Calculated properties

pyrochlore-type In2Si2O7, substitutional chromium on the silicon site, 1 in 8
functional: DFT (r2SCAN)
lattice constant a: 9.478 Å
mean distance from the doped site to its 6 nearest neighbours: 1.897 Å
change in volume per atom: 1.466 %

bct Sn [I4/mmm]
functional: MGGAC
density of states within about 0.2 eV of the Fermi level: 0.505 states/eV per atom
mean Fermi velocity: 16.26 10⁵ m/s

BaPdZn2 [R3m]
functional: MACE-MPA-0 (machine-learned potential)
lowest optical phonon at the zone centre (negative if imaginary): 43.33 cm⁻¹

Hf2NiZnN [P4/nmm], (100) surface, 6.8 Å film
functional: DFT (r2SCAN)
mean distance to the nearest neighbour: 2.304 Å
distance between the film's outermost nuclei: 5.654 Å
shortest distance between two atoms: 2.065 Å

MgSc2In [Pmmm], (110) surface, 7.7 Å film
functional: vdW-DF-cx
remark: doubtful: it includes the strain energy of another functional's geometry
surface energy: 1.34 J/m²

Sb2SeTe2 [P2/m], nanosheet, 2 layers
functional: HSE12
calculated band gap: 0.86 eV
measured: bulk Sb2SeTe2 (R-3m): band gap = 0.34 eV (296 K, optical transmission)

Zr4Se7S [R3m]
functional: GFN1-xTB (tight binding)
shear modulus (Hill average): 14.26 GPa
Young's modulus (Hill average): 36.24 GPa
energy of mixing from ZrS2 and ZrSe2 in the Fd-3m structure: -13.71 meV/atom
Poisson's ratio (Hill average): 0.270
longitudinal speed of sound in a polycrystal: 2.999 km/s
transverse speed of sound in a polycrystal: 1.683 km/s

SrPd3Ga [P4/nmm]
functional: DFT (r2SCAN)
density of states within about 0.4 eV of the Fermi level: 0.338 states/eV per atom

Nb2Mn3Pt [R-3m], substitutional silver on the platinum site, 1 in 4
functional: r2SCAN+rVV10
substitution energy: 2.59 eV

Ir2CuAl4 [R-3m]
functional: hybrid DFT (HSE06)
density of states within about 0.2 eV of the Fermi level: 0.197 states/eV per atom

famatinite Cu3SbS4 [I-42m], substitutional hafnium on the antimony site, 1 in 4
functional: DFT (r2SCAN)
substitution energy: -3.95 eV

Si4Ge3Sn [Cmm2], neutral Si vacancy (next to 2 Ge and 2 Si), 32-atom cell
functional: DFT (r2SCAN)
mean outward shift of the defect site's first shell of neighbours: -0.240 Å
largest shift of a host atom: 0.500 Å

Ir2Rh [Immm], (001) surface, 16.2 Å film
functional: DFT-LDA
density of states within about 0.2 eV of the Fermi level: 1.328 states/eV per atom

ordered MgSe0.5Te0.5 [R3m], substitutional sulfur on the selenium site, 1 in 16
functional: PET-OMat-S (machine-learned potential)
substitution energy: -0.18 eV

KAsF6 [R-3m], (11-20) surface, 11.2 Å film
functional: DFT (PBEsol)
ionization potential: 9.51 eV

MgCu2SiSSe3 [Cm], (010) surface, 11.9 Å film
functional: PBEsol+D3
ionization potential: 5.45 eV